First-principles data

Calculations on the (301) facet of Ge$_{2}$Ni$_{4}$Y (P4$_{2}$/mnm) (NM calculation) with r2SCAN meta-GGA yield a surface formation energy of 1.69 J/m2.
With r2SCAN meta-GGA, we obtain for DyGeMn (Pnma) an average volume per atom of 19.7 Å3/atom. As measured, it has a volume of 19.43 Å³/atom (diffraction).
With HSE06 hybrid DFT, we obtain for O$_{2}$Sc$_{2}$Se (P6$_{3}$/mmc) a lattice contribution to the thermal conductivity at room temperature, maximum over all directions (Boltzmann transport, HSE06) of 13.00 W/mK.
With r2SCAN meta-GGA, we obtain for LaNa$_{3}$O$_{3}$ (Pm$\bar{3}$m) (gap: own, wavelength: 589, thickness: 500) a calculated offset of the absorption edge above E$_{g}$ of 0.17 eV, a calculated Kane parameter E$_{p}$ for the transition across the lowest direct bandgap of 0.38 eV, a 589 nm refractive index of 1.90 and a Δn at 589 nm of 0.000.
With r2SCAN meta-GGA, we obtain for Ti4Cd3 (I4/mmm) an average volume per atom of 18.5 Å3/atom.
With r2SCAN+rVV10, we obtain for Janus SSeSn (P3m1) a ρ of 5.15 g/cm^3, an energy relative to competing phases of 14 meV atom⁻¹ and a crystal binding energy relative to isolated atoms of 3.55 eV per atom.
Calculations on half-Heusler MgNiSb (F-43m) with r2SCAN meta-GGA yield a bulk modulus B of 93 GPa.
With r2SCAN meta-GGA, we obtain for the (110) facet of Ge$_{4}$ScTi (Amm2) an electron work function of 4.18 eV.